Simulation summary

Crystal & Symmetry & System & lab value & Functional & Remark & Result \\
\hline
Co$_2$La$_2$PbSi & P4mm & - & - & HSE06 hybrid DFT & - & DOS near E$_F$ (about ±0.2 eV) 0.221 states/eV per atom; spin polarisation in the vicinity of the Fermi level -11.34 %; largest local magnetic moment (spin contribution) 1.966 μ_B \\
CdGaPSe & R3m & - & - & DFT (PBEsol) & - & K$_0$ 66 GPa \\
chalcopyrite GeP$_2$Zn & - & -1% biaxial strain in the (110) plane & unstrained GeP2Zn (I-42d): highest zone-centre phonon = 399 cm⁻¹ (optical phonon spectroscopy) & HSEsol+SOC & without LO-TO splitting & highest-frequency Γ mode without LO–TO splitting 418 cm^-1 \\
Al$_5$Rh & P$\bar{6}$2m & - & - & r2SCAN+rVV10 & - & average volume per atom 14.8 Å³ per atom \\
MgTi$_5$ & P$\bar{6}$m2 & at 10 GPa & - & HSE06 hybrid DFT & without LO-TO splitting & highest-frequency Γ mode without LO–TO splitting 329 cm^-1 \\
Pd$_2$Pt & Cmcm & - & - & r2SCAN-L & - & DOS near E$_F$ (about ±0.2 eV) 2.010 states/eV per atom \\
BMg$_3$N$_3$ & P4/mmm & - & - & DFT-LDA & doubtful: the gap is so narrow that the bands may be inverted & hole effective mass (harmonic mean over directions) 0.747 m0 \\
ordered Na$_{1.5}$Li$_{0.5}$Se & P$\bar{4}$m2 & - & - & rSCAN & doubtful: it includes the strain energy of another functional's geometry & formation enthalpy -1.25 eV/atom \\
MAX-phase AlNTi$_2$ & - & +2% uniaxial strain along [1-100] & - & DFT-LDA & - & average volume per atom 12.7 Å³ per atom \\
CoZn$_3$ & I4/mmm & on the lattice of CoPt3 & - & optB86b-vdW & - & magnetization M 0.19 μB/atom \\
AlB$_2$N$_3$ & P$\bar{4}$m2 & at 3 GPa & - & HSE06 hybrid DFT & - & unit-cell edge length a 2.690 Å; c 11.81 Å; calculated density 3.521 g/cm3; average nearest-neighbor distance 1.652 Å; minimum distance from N to its nearest neighbors 1.600 Å; largest N–ligand distance in the first coordination shell 1.803 Å \\
Cd5S3Se2 & I-4m2 & +1% uniaxial strain along [001] & - & r2SCAN meta-GGA & - & elastic strain energy 0.213 meV per atom; uniaxial stress σ (positive in tension) 0.259 GPa \\
HfZrRu2Bi2 & P-4m2 & - & - & HSE06 hybrid DFT & - & formation enthalpy -0.39 eV/atom \\
BCd & R$\bar{3}$m & - & - & rev-vdW-DF2 & doubtful: it relaxed to a cell whose proportions differ from the given one's by over 8% & DOS near E$_F$ (about ±0.2 eV) 0.313 states/eV per atom; mean Fermi velocity ⟨v$_F$⟩ 10.58 10⁵ m/s \\
ordered PbGe$_{0.25}$Sn$_{0.75}$ & Amm2 & -0.8% biaxial strain in the (010) plane & - & TASK & - & DOS near E$_F$ (about ±0.2 eV) 0.128 states/eV per atom \\
Bi$_4$O$_4$Te$_3$ & Amm2 & - & - & DFT (PBEsol) & - & average volume per atom 21.7 Å³ per atom \\
MgPt2Ni & Cmmm & +4.5% shear strain between [010] and [100] & - & r2SCAN+SOC & - & calculated band gap E$_g$ 0.00 eV \\
rutile MoO2 & P42/mnm & +3.6% shear strain between [110] and [001] & - & TM & - & magnetization M 0.67 μB/atom \\
CoNi$_4$Pd & P3m1 & - & - & EAM (force field) & without LO-TO splitting & highest-frequency Γ mode without LO–TO splitting 306 cm^-1 \\
Se$_3$W & Pm$\bar{3}$m & +2.4% biaxial strain in the (001) plane & - & SOGGA11 & - & average in-plane normal stress (+ tensile, − compressive) 3.761 GPa \\
In2GaAsSb2 & P3m1 & +0.75% biaxial strain in the (0001) plane & - & DFT (PBEsol) & - & average volume per atom 30.8 Å³ per atom \\
Hf$_6$N$_2$O & P$\bar{3}$1m & - & - & HSE06 hybrid DFT & without LO-TO splitting & highest-frequency Γ mode without LO–TO splitting 526 cm^-1 \\
4H-SiC & P63mc & -1.5% biaxial strain in the (10-10) plane & unstrained SiC (R3m): volume = 10.35 Å³/atom (diffraction) & AM05 & - & average volume per atom 10.2 Å³ per atom \\
ordered IrGa$_{0.5}$Al$_{0.5}$ & P4/mmm & - & - & HSE06 hybrid DFT & - & average volume per atom 13.6 Å³ per atom \\